Simulation summary

Formula  Symmetry  System  Theory  Atomic volume [Å³/atom]  experimental value
NbTa2TiO8  Immm  -  PET-OMat-S (machine-learned potential)  11.9  -
cubic PbCsCl3  Pm-3m  -  DFT-LDA  33.6  volume = 35.22 Å³/atom (diffraction)
WS3  Pm-3m  (111) in-plane biaxial strain of -1.2%  PET-OMAD-S (machine-learned potential)  24.8  -
La4Al3FeO12  Im-3m  -1.2% biaxial strain in the (001) plane  GGA-PBE  11.0  -
Si2CN4  Aea2  (001) in-plane biaxial strain of +1.2%  MACE-MPA-0+D3(BJ) (machine-learned potential)  13.6  -
PbGe7  Pmm2  -  GGA-PBE  26.1  -
GaCsOS  Pmm2  -  WC  23.2  -
CdO  P42/mnm  -  optB88-vdW  17.5  CdO (Fm-3m): volume = 12.95 Å³/atom (diffraction)
BaSr2Ti3O9  P4/mmm  +3% uniaxial strain along [110]  PET-OMat-S (machine-learned potential)  12.8  -
Ti5Ge3  P63/mcm  (11-20) in-plane biaxial strain of -3%  GGA-PBEsol  15.1  unstrained Ti5Ge3 (P63/mcm): volume = 16.06 Å³/atom (diffraction)
BiO2  P42/mnm  -  r²SCAN  15.4  BiO2 (P21/m): volume = 23.80 Å³/atom (298 K, diffraction)
fluorite-type Al2Pt  Fm-3m  -  RPBE  17.9  volume = 17.20 Å³/atom (diffraction)